DFT results

## WTiTe2Se2, sheet
DFT-PBEsol results
DOS within ~0.4 eV of EF: 0.599 states/eV per atom
enthalpy of mixing from the two-dimensional end members WTiTe₄ and WTiSe₄ of the same structure type: -13.30 meV/atom

## orthorhombic AlGaInAs₃(0 1 0) slab (Imm2), t_film = 8.2 Å
DFT-PBEsol results
conduction band minimum below the vacuum level: 4.10 eV

## Pb, film, in (0001) orientation,, around 12 Å in thickness
revPBE results
calculated band gap: 0.00 eV

## fcc Ir(0 0 1) slab (Fm3̄m), t_film = 21.1 Å
DFT-PBE results
calculated band gap: 0.00 eV
observed: bulk Ir (fcc, Fm-3m): band gap 0 eV (a metal, no gap)

## tetragonal ordered MgSe₀.₂₅Te₀.₇₅ (P4̄m2), Cl at the Se position, 1/4 substitution
DFT-PBEsol results
calculated maximum bandgap in the neighbourhood of the Fermi energy: 1.884 eV
calculated E_gap (HOMO-LUMO): 0.000 eV

## trigonal SnTiS₃Se (P3m1), neutral native S interstitial, periodic cell with 24 atoms
hybrid DFT (HSE06) results
calculated E_gap (HOMO-LUMO): 0.000 eV

## IrSn2 (Fm-3m), (111) surface, 11.0 Å film
DFT (LDA) results
DOS within ~0.2 eV of EF: 0.640 states/eV per atom

## monoclinic NbFeTe₃ (P2₁/m), two-dimensional crystal, 1L nanosheet
PBE+D3(BJ) results
heat of formation: -0.17 eV atom⁻¹

## GdN (Fm-3m)
DFT (LDA) results
DOS within ~0.2 eV of EF: 0.072 states/eV per atom
spin polarization near EF: 50.79 %
max. atomic spin moment ms: 6.805 Bohr magnetons
observed: GdN (Fm-3m): ordered moment 7 μB (film, 79.4 nm, for Gd, SQUID saturation magnetisation)

## rhombohedral YKS₂(112̄0) slab (R3̄m), t_film = 8.1 Å
r²SCAN+D3(BJ) results
conduction band minimum below the vacuum level: 2.03 eV

## YSc3AlN5 (Cm), Mn substituting for Sc (site 3 of 3), 1 in 9
DFT-PBEsol results
remark: doubtful: the moment doesn't fit the electron count, so bands are partly filled on this k-mesh
total spin magnetic moment of the cell: 2.298 Bohr magnetons
max. atomic spin moment ms: 2.196 Bohr magnetons

## ZnGa2S4, (101) film, about 9 Å thick (on the ordered crystal's own axes), with O for the outermost S
DFT (LDA) results
ionization potential: 6.77 eV

## BP (Imm2), neutral B-on-P antisite, under -1.2% of biaxial strain in the (110) plane, 32-atom cell, P-rich
DFT-PBEsol results
E_f: 3.96 eV

## orthorhombic WTaAs₂ (Pmm2)
DFT (r2SCAN) results
cell length a: 3.379 angstrom
b-axis lattice constant: 3.392 angstrom
unit cell dimension c: 5.855 angstrom

## tetragonal Ti₂ZrN₃(1 1 0) slab (I4/mmm), t_film = 8.7 Å
DFT-PBEsol results
DOS within ~0.2 eV of EF: 0.498 states/eV per atom

## MoSeS, two-dimensional crystal
DFT-PBE results
remark: doubtful
ionization potential: 5.45 eV

## AgCuSn, (001) film, about 13 Å thick, with Pd for the outermost Sn
DFT-PBE results
remark: doubtful
DOS within ~0.2 eV of EF: 0.275 states/eV per atom

## hexagonal NiCo(112̄0) slab (P6̄m2), t_film = 6.1 Å
DFT-PBEsol results
average nearest-neighbor distance: 2.369 angstrom
slab thickness between the outermost nuclei: 4.745 angstrom
minimum atomic pair distance r_min: 2.341 angstrom

## rutile SnO2 (P42/mnm), neutral O vacancy, under +2% of biaxial strain in the (001) plane, 24-atom cell
DFT-PBEsol results
average outward movement of the atoms coordinating the defect site: -0.040 angstrom
maximum displacement of a host atom from its unrelaxed position: 0.092 angstrom

## orthorhombic Al₂GaN₃ (Imm2)
DFT-PBEsol results
volume: 10.8 A^3/atom

## rhombohedral Zn₃Mg₃Se₅O (R3), neutral Se-site vacancy (site 2 of 3), periodic cell with 24 atoms
HSEsol results
remark: doubtful
calculated maximum bandgap in the neighbourhood of the Fermi energy: 2.445 eV

## tetragonal Ti₄CN₃(1 1 0) slab (P4/mmm), t_film = 6.3 Å
DFT (r2SCAN) results
DOS within ~0.2 eV of EF: 0.330 states/eV per atom

## tetragonal Rb₄F₂BrCl (P4/m)
DFT-PBEsol results
remark: doubtful: it includes the strain energy of another functional's geometry
E_mix (ref. Rb₂FBr and Rb₂FCl, both P4/mbm): 1.964 meV/atom

## TiS2 (P-3m1), sheet, 4 layers
LDA (VWN) results
DOS within ~0.2 eV of EF: 0.192 states/eV per atom

## monoclinic SnAl₂Zn₃O₈ (Cm), neutral O-site vacancy (site 8 of 8), 28-atom cell, μi = μi(pure element)
r²SCAN+D3(BJ)-ATM results
remark: doubtful: it includes the strain energy of another functional's geometry
E_f: 4.50 eV

## hexagonal MoSeTe (P6₃mc), two-dimensional crystal, 3 layers thick
DFT (LDA) results
remark: doubtful
ionization potential: 3.96 eV

## orthorhombic ordered MgS₀.₅Te₀.₅ (Pmn2₁)
WC results
calculated band gap: 1.71 eV

## C15 Fe₂Sc, Y at the Sc position, 1/8 substitution
SevenNet-0 (machine-learned potential) results
energy of substitution: 0.85 eV

## orthorhombic Co₃FeY₂B₄ (C222)
MACE-MPA-0 (machine-learned potential) results
volume: 12.0 A^3/atom

## wurtzite GaP (P63mc), (11-20) surface, 9.6 Å film
rSCAN results
calculated minimum direct energy gap: 2.176 eV
observed: GaP (P63mc): band gap 2.19 eV (nanostructure, film, 10 K, photoluminescence excitation)

## orthorhombic Ga₂InN₃(1 0 0) slab (Cmc2₁), t_film = 14.9 Å
PET-OMAD-S (machine-learned potential) results
E_surf: 1.71 J/m²

## Fe8SeSTe6 (Amm2)
PET-OMat-S (machine-learned potential) results
volume: 22.1 A^3/atom